First-principles data

* sulvanite (Cu3VS4): r2SCAN0 (remark: without LO-TO splitting) highest-frequency Γ mode without LO–TO splitting 472 cm-1
* KInS2 in #15: MS2 lattice parameter a 11.069 Å, cell length b 11.071 Å, unit-cell parameter c 15.061 Å, β 100.67 °
* hcp Tc in P63/mmc: SCAN vL 6.62 km/s, shear-wave speed 3.37 km/s, Debye temperature (ΘD) 463 K; vs measured: longitudinal speed of sound 6220 m/s (hcp, polycrystal, 298 K), transverse speed of sound 3270 m/s (hcp, polycrystal, 298 K), Debye temperature 411 K (A3)
* rock-salt calcium sulphide in #225: revPBE+D3 ΔEf -2.34 eV per atom; vs measured: formation enthalpy -482 kJ/mol (cubic)
* copper aluminate spinel: revPBE calculated band-gap energy 0.00 eV
* wurtz-kesterite Li2ZnSnSe4: DFT-PBE lattice parameter a 6.794 Å, cell length b 7.142 Å, unit-cell parameter c 10.821 Å, β 128.80 °; vs measured: a = 6.685, b = 7.03 Å (single crystal, 296 K, single-crystal X-ray diffraction, on the paper's own axes)
* cerium hexaboride (CeB6) in #221: DFT-HSE06 (remark: in its own antiferromagnetic order) magnetic moment 0.00 Bohr magnetons per atom
* CrP4 in C2/c: vdW-DF-cx m_spin(Cr) 0.00 μB
* CeRhIn5 in #123: HSE06+D3 lattice parameter a 4.580 Å, unit-cell parameter c 7.446 Å; vs measured: a = 4.638, c = 7.521 Å (tetragonal HoCoGa5-type, single crystal, 1.9 K, single-crystal neutron diffraction)
* eskolaite (chromium(III) oxide), on the r2SCAN+U structure: RPA energy required to separate the solid into free neutral atoms 5.22 eV per atom; vs measured: cohesive energy 5.56 eV per atom
* MoPt in Pmma: optB88-vdW ΔEf -0.34 eV per atom
* 6H-B Ba3NiSb2O9: r2SCAN+U lattice parameter a 5.802 Å, unit-cell parameter c 14.352 Å; vs measured: a = 5.837, c = 14.392 Å (hexagonal elpasolite, X-ray diffraction)